Q: What does r2SCAN+SOC give for CaAgP in Pnma?
A: The spin splitting of the valence band is 0.00 meV, the valence-band spin-splitting strength α_v is 0.00 eV Å, the spin splitting of the conduction band is 0.00 meV and the SOC-induced spin-splitting parameter α (conduction band) is 0.00 eV Å.

Q: What does r²SCAN give for Sc4Pd2Ga in R-3m?
A: The 4p-projected electron count per Ga site in the occupied bands is 2.8 and the Ga 4p-band center vs. E_F (occupied states) is -2.42 eV.

Q: What does r²SCAN give for Na3Ce2PaS6 in C2/m?
A: The E_f is -1.95 eV/atom.

Q: What does r²SCAN give for Cs2AgHgF6 in I4/mmm?
A: The absolute local spin moment on Ag including SOC is 0.51 μB.

Q: What does r²SCAN give for YZr2P3 in Immm?
A: The real part of the dielectric function at 633 nm is 3.4 and the imaginary permittivity ε″ at 633 nm is 7.0.

Task: estimate the r²SCAN result for Ca3Mg4Rh4 in Immm.
Answer: average Ca Bader charge 1.33 e, average Mg Bader charge 1.41 e and average Rh Bader charge -2.41 e

Q: What does r²SCAN give for AgGa in P-6m2?
A: The V/N is 17.0 Å^3/atom.
As measured, AgGa (Pm-3m) has a volume of 15.94 Å³/atom (diffraction).

Q: What does r²SCAN give for Ca6N3ICl2 in P-3m1?
A: The E_f is -1.67 eV/atom.